| crystal | symmetry | system | functional | remark | result | measured |
|---|---|---|---|---|---|---|
| B$_{2}$Cu$_{2}$O$_{6}$Sr | I4/mcm, #140 | +3% biaxial strain parallel to (100), zero out-of-plane strain | RPBE+U | not the ground state; doubtful | largest atomic spin magnetic moment 0.719 Bohr magnetons | - |
| hexagonal zinc(II) selenide | - | - | PBE | - | cell volume per atom 23.6 Å3/atom | volume = 22.39 Å³/atom (diffraction) |
| indium(III) arsenide | P4/nmm, #129 | - | r2SCAN+rVV10 | - | theoretical VBM–CBM gap 0.00 eV | InAs (sphalerite, F-43m): band gap = 0.36 eV (at Γ) |
| MoSe$_{2}$Te$_{2}$W | P3m1, #156 | under biaxial strain of +0.75% in the (0001) plane | rVV10 | - | theoretical VBM–CBM gap 0.38 eV | - |
| Al$_{2}$InN$_{4}$Sc | I$\bar{4}$, #82 | -3% biaxial strain parallel to (001), zero out-of-plane strain | PBEsol | - | theoretical VBM–CBM gap 2.81 eV | - |
| Al$_{2}$Ga$_{2}$InP$_{6}$Y | Cm, #8 | under biaxial strain of -0.8% in the (010) plane | PBEsol | - | unit-cell parameter a 14.78 Å; b-axis lattice constant 4.000 Å; unit cell dimension c 9.482 Å; density ρ 3.605 g/cm³; mean nearest-neighbour distance 2.386 Å; minimum first-shell coordination distance d$_{min}$ of Al 2.326 Å | - |
| CaNa$_{2}$O$_{4}$Sn | C2/m, #12 | +1.6% biaxial strain parallel to (010), zero out-of-plane strain | HSE06@PBE | - | theoretical smallest valence-to-conduction band gap at the same k-point 3.613 eV | - |
| HfS$_{2}$Se$_{2}$Sn | - | isolated sheet | PBE | - | unit-cell parameter a 3.703 Å; b-axis lattice constant 6.572 Å; mean nearest-neighbour distance 2.620 Å; out-of-plane distance between the outermost atoms 3.279 Å | - |